* HfRe2S3Se2Te (Cm, monoclinic), -1.6% biaxial strain parallel to (001): optB88-vdW theoretical direct gap E_g,dir 0.896 eV
* LiAs3O8 (C2/m): DD-r2SCANH theoretical direct gap E_g,dir 4.433 eV
* HgZn4S2Te3 (Cm), -2.25% biaxial strain in the (001) plane, other dimensions held: HSE06 theoretical direct gap E_g,dir 1.586 eV, E(ε) − E(0) 11.35 meV per atom, average in-plane stress (tensile positive) -3.086 GPa
* Ti4Rh4AsP3 (P-43m, cubic): revTPSS theoretical direct gap E_g,dir 0.900 eV
* AgCNSe (Pnnm), +2.4% biaxial strain in the (010) plane: rMGGAC theoretical direct gap E_g,dir 2.765 eV
* SiO2 (Cc, monoclinic): DD-PBE0 theoretical direct gap E_g,dir 10.33 eV [measured: SiO2 (P42/mnm): optical gap = 8.75 eV (single crystal, 290 K, optical absorption threshold)]
* RbHSe (P21/m, monoclinic): PBE0 theoretical direct gap E_g,dir 4.303 eV, G_VRH 4.58 GPa, modulus of elasticity (Hill average) 12.03 GPa, Voigt-Reuss-Hill Poisson ratio ν_VRH 0.314, polycrystalline longitudinal sound velocity 2.356 km/s, isotropic aggregate V_S 1.227 km/s
* In3Ga3Se4Te2 (Cm, monoclinic): rVV10 (remark: doubtful: the gap is so narrow that the bands may be crossed or inverted) theoretical direct gap E_g,dir 0.097 eV